{"compound": "trigonal CuIO₆Sr", "space_group": "P312", "system": "+0.75% uniaxial strain along [1-100]", "method": "HISS", "volume per atom [Å^3/atom]": 13}
{"compound": "tetragonal AgGe₂Zr", "space_group": "P4/nmm", "method": "SevenNet-l3i5 (machine-learned potential)", "remark": "without LO-TO splitting", "top zone-centre optical mode [cm^-1]": 211}
{"compound": "trigonal Al₂GaN₃", "space_group": "P3̄m1", "system": "-1% uniaxial strain along [11-20]", "measured": "Al2GaN3 (alloy, P63mc): band gap = 4.87 eV (film, optical transmittance and reflectance)", "method": "B1WC", "computed lowest direct bandgap [eV]": 5.447}
{"compound": "tetragonal Cl₄I₂Rb₂Se", "space_group": "I4/mmm", "method": "BLYP", "E_f [eV per atom]": -1.0}
{"compound": "orthorhombic Ag₂RuW", "space_group": "Cmcm", "system": "on the lattice of WRuIr2", "method": "PBEsol+DMFT", "largest lasting magnetic moment of any d shell in the paramagnetic regime [Bohr magnetons]": 0.069, "largest instantaneous d-electron local moment [Bohr magnetons]": 1.497, "QP mass enhancement": 1.044}
{"compound": "monoclinic O₂Ra₂Rb₂S", "space_group": "C2/m", "method": "PET-MAD-S 1.6 (machine-learned potential)", "volume per atom [Å^3/atom]": 32}
{"compound": "tetragonal IrPtW₂", "space_group": "P4/mmm", "method": "SOGGA", "E_f [eV per atom]": -0.3}
{"compound": "In3AlAs4", "space_group": "Amm2", "method": "r2SCAN", "remark": "without LO-TO splitting", "top zone-centre optical mode [cm^-1]": 331}